We ran DFT-PBEsol on AlGaSc2O6 [P-6m2] (-2.4% biaxial strain in the (11-20) plane) and found that its a-axis length is 3.219 Å, its c is 11.34 Å, its ρ is 4.504 g cm⁻³, its mean nearest-neighbour distance is 1.911 Å, its shortest O–X distance (X in the first shell) is 1.822 Å and its distance from O to its farthest first-shell neighbor is 2.129 Å.
When IrRuW2O8 [Cmm2] is calculated with DFT-r2SCAN, the a-axis length is 6.792 Å, the lattice parameter b is 6.804 Å, the c is 5.754 Å, the ρ is 9.854 g cm⁻³ and the mean nearest-neighbour distance is 1.945 Å.
When InBi [Immm] (-1% uniaxial strain along [100]) is calculated with DFT-PBEsol, the a-axis length is 3.236 Å, the lattice parameter b is 5.743 Å, the c is 6.208 Å, the ρ is 9.321 g cm⁻³, the mean nearest-neighbour distance is 3.104 Å and the shortest In–X distance (X in the first shell) is 3.104 Å.
When Co6Pd14Sb7 [R-3] is calculated with DFT-PBE, the a-axis length is 11.71 Å and the c is 10.91 Å.
In experiments on Pd2Ca (Fd-3m) at ambient pressure, a = 7.652 Å (powder X-ray diffraction). We ran DFT-PBE on C15 Pd2Ca [Fd-3m] (at 1.5 GPa) and found that its a-axis length is 7.706 Å, its ρ is 7.342 g cm⁻³ and its mean nearest-neighbour distance is 2.881 Å.
When ordered SnSe1.25S0.75 [Cm] (Cm order with 58% unlike pairs) is calculated with PBE+D3(BJ), the a-axis length is 13.05 Å, the lattice parameter b is 7.542 Å, the c is 5.939 Å, the ρ is 5.489 g cm⁻³, the mean nearest-neighbour distance is 2.649 Å and the cell angle beta (conventional cell) is 90.31 °.
When Ag6GeMoS8 [Pm] is calculated with DFT-PBEsol, the a-axis length is 6.611 Å, the lattice parameter b is 7.733 Å, the c is 6.806 Å, the ρ is 5.118 g cm⁻³, the mean nearest-neighbour distance is 2.313 Å and the cell angle beta (conventional cell) is 90.79 °.
We ran DFT-PBE on ordered Sc0.5Ga0.5N [C2] and found that its a-axis length is 5.441 Å, its lattice parameter b is 9.279 Å, its c is 5.440 Å, its ρ is 5.518 g cm⁻³, its mean nearest-neighbour distance is 2.144 Å and its cell angle beta (conventional cell) is 110.3 °.
We ran DFT-r2SCAN on Zr3GeO8 [Pmmm] and found that its a-axis length is 3.174 Å, its lattice parameter b is 6.714 Å, its c is 6.807 Å, its ρ is 5.429 g cm⁻³, its mean nearest-neighbour distance is 2.023 Å and its shortest Zr–X distance (X in the first shell) is 2.052 Å.
We ran DFT-r2SCAN on NbW3 [Cmmm] and found that its a-axis length is 3.192 Å, its lattice parameter b is 4.523 Å, its c is 9.072 Å, its ρ is 16.34 g cm⁻³ and its mean nearest-neighbour distance is 2.739 Å.
When Fe3Co2Ni [P4/mmm] is calculated with DFT-PBE, the a-axis length is 2.877 Å, the c is 8.335 Å, the ρ is 8.282 g cm⁻³ and the mean nearest-neighbour distance is 2.457 Å.
When Ti2CN [P-3m1] (+2.25% uniaxial strain along [0001]) is calculated with DFT-PBE, the a-axis length is 2.979 Å, the c is 5.256 Å, the ρ is 5.005 g cm⁻³, the mean nearest-neighbour distance is 2.158 Å, the shortest N–X distance (X in the first shell) is 2.177 Å and the distance from N to its farthest first-shell neighbor is 2.177 Å.
When ordered Hf0.125Ti0.875Si [Pmmm] (+1.6% uniaxial strain along [010]) is calculated with DFT-PBEsol, the a-axis length is 3.621 Å, the lattice parameter b is 7.736 Å, the c is 8.302 Å, the ρ is 5.272 g cm⁻³, the mean nearest-neighbour distance is 2.639 Å and the shortest Si–X distance (X in the first shell) is 2.602 Å.
When Ti5ZrN4O6 [Cm] (-0.5% biaxial strain in the (001) plane) is calculated with DFT-PBE, the a-axis length is 9.973 Å, the lattice parameter b is 3.867 Å, the c is 10.02 Å, the ρ is 4.150 g cm⁻³, the mean nearest-neighbour distance is 1.974 Å and the shortest Zr–X distance (X in the first shell) is 2.002 Å.
We ran DFT-PBEsol on Zn4Mn3Ta [Cmmm] (-1.5% biaxial strain in the (100) plane) and found that its a-axis length is 7.408 Å, its lattice parameter b is 10.77 Å, its c is 2.684 Å, its ρ is 9.422 g cm⁻³, its mean nearest-neighbour distance is 2.577 Å and its shortest Ta–X distance (X in the first shell) is 2.576 Å.
Experiment gives K2Te (Fm-3m) a = 8.168 Å (antifluorite) and a density of 2.51 g/cm³ (fluorite, X-ray). When antifluorite potassium telluride is calculated with DFT-r2SCAN, the a-axis length is 8.184 Å, the ρ is 2.494 g cm⁻³ and the mean nearest-neighbour distance is 3.544 Å.
We ran DFT-PBEsol on GeSb2Se4 [R-3m] (-1.5% biaxial strain in the (0001) plane) and found that its a-axis length is 3.798 Å, its c is 39.13 Å, its ρ is 6.442 g cm⁻³, its mean nearest-neighbour distance is 2.737 Å, its shortest Sb–X distance (X in the first shell) is 2.795 Å and its distance from Sb to its farthest first-shell neighbor is 2.795 Å.
We ran DFT-PBE on Co7P5As2 [Cmc2_1] and found that its a-axis length is 23.70 Å, its lattice parameter b is 5.955 Å and its c is 4.964 Å.
When Li14Mn2O9 [P-3] is calculated with PBE+U, the a-axis length is 5.885 Å and the c is 8.078 Å.
We ran DFT-PBEsol on Ti2CSi [R-3m] and found that its a-axis length is 3.026 Å, its c is 19.32 Å, its ρ is 4.417 g cm⁻³, its mean nearest-neighbour distance is 2.250 Å, its shortest Si–X distance (X in the first shell) is 2.696 Å and its distance from Si to its farthest first-shell neighbor is 3.026 Å.
Experiment gives unstrained TiS2 (1T, P-3m1) a = 3.4, c = 5.7 Å. Experiment gives unstrained TiS2 (P-3m1) a density of 3.28 g/cm³. We ran PBE+D3(BJ) on TiS2 [P-3m1] (+3% biaxial strain in the (0001) plane) and found that its a-axis length is 3.458 Å, its c is 5.448 Å, its ρ is 3.297 g cm⁻³, its mean nearest-neighbour distance is 2.431 Å, its shortest Ti–X distance (X in the first shell) is 2.431 Å and its distance from Ti to its farthest first-shell neighbor is 2.431 Å.
When PtTiS2Se2 [C2/m] is calculated with rVV10, the a-axis length is 13.13 Å, the lattice parameter b is 3.600 Å, the c is 6.081 Å, the ρ is 5.999 g cm⁻³, the mean nearest-neighbour distance is 2.493 Å and the cell angle beta (conventional cell) is 116.4 °.
When In2GeSiO7 [Cm] is calculated with DFT-PBE, the a-axis length is 6.707 Å, the lattice parameter b is 8.838 Å, the c is 4.883 Å, the ρ is 5.200 g cm⁻³, the mean nearest-neighbour distance is 1.773 Å and the cell angle beta (conventional cell) is 102.6 °.
When AlCrTiC [P6_3mc] is calculated with DFT-PBE, the a-axis length is 2.943 Å, the c is 13.21 Å, the ρ is 4.655 g cm⁻³ and the mean nearest-neighbour distance is 2.181 Å.
In the lab, NiSi2 (Fm-3m) shows a = 5.406 Å (cubic) and a density of 4.83 g/cm³. We ran DFT-PBE on NiSi2 [Fm-3m] and found that its a-axis length is 5.443 Å, its ρ is 4.730 g cm⁻³ and its mean nearest-neighbour distance is 2.357 Å.
We ran DFT-PBEsol on Ti4CN3 [R-3m] (+1.5% biaxial strain in the (0001) plane) and found that its a-axis length is 3.034 Å, its c is 29.04 Å, its ρ is 5.282 g cm⁻³, its mean nearest-neighbour distance is 2.123 Å, its shortest Ti–X distance (X in the first shell) is 2.119 Å and its distance from Ti to its farthest first-shell neighbor is 2.148 Å.
We ran DFT-PBEsol on GaInS3 [R32] (+1.6% biaxial strain in the (0001) plane) and found that its a-axis length is 6.466 Å, its c is 16.82 Å, its ρ is 4.593 g cm⁻³, its mean nearest-neighbour distance is 2.494 Å, its shortest Ga–X distance (X in the first shell) is 2.443 Å and its distance from Ga to its farthest first-shell neighbor is 2.541 Å.
When SnSi5Ge6 [C2] (+2% uniaxial strain along [010]) is calculated with DFT-PBEsol, the a-axis length is 12.54 Å, the lattice parameter b is 5.756 Å, the c is 7.938 Å, the ρ is 4.246 g cm⁻³, the mean nearest-neighbour distance is 2.426 Å and the shortest Sn–X distance (X in the first shell) is 2.596 Å.
When ordered AlP0.75As0.25 [P-4m2] (+0.75% biaxial strain in the (001) plane) is calculated with DFT-PBE, the a-axis length is 3.964 Å, the c is 11.03 Å, the ρ is 2.643 g cm⁻³, the mean nearest-neighbour distance is 2.407 Å, the shortest As–X distance (X in the first shell) is 2.460 Å and the distance from As to its farthest first-shell neighbor is 2.460 Å.
When ordered MoS1.25Se0.75 [P3m1] (+2.4% biaxial strain in the (0001) plane) is calculated with PBE+D3(BJ), the a-axis length is 3.272 Å, the c is 24.44 Å, the ρ is 5.724 g cm⁻³, the mean nearest-neighbour distance is 2.450 Å, the shortest Se–X distance (X in the first shell) is 2.534 Å and the distance from Se to its farthest first-shell neighbor is 2.535 Å.
Measurements on NiSi (Pmmn) find a = 3.027 Å (powder XRD, on the paper's own axes). Measurements on NiSi (Pnma) find a density of 5.99 g/cm³. When NiSi [Pmmn] is calculated with DFT-PBEsol, the a-axis length is 2.962 Å, the lattice parameter b is 3.257 Å, the c is 4.682 Å, the ρ is 6.380 g cm⁻³, the mean nearest-neighbour distance is 2.338 Å and the shortest Si–X distance (X in the first shell) is 2.338 Å.
As measured, Cs4Au6S5 (P31m) has a = 10.243 Å (single crystal, single-crystal X-ray diffraction). When Cs4Au6S5 [P31m] is calculated with DFT-PBEsol, the a-axis length is 10.21 Å, the c is 5.318 Å, the ρ is 6.476 g cm⁻³, the mean nearest-neighbour distance is 2.620 Å, the shortest Cs–X distance (X in the first shell) is 3.489 Å and the distance from Cs to its farthest first-shell neighbor is 4.441 Å.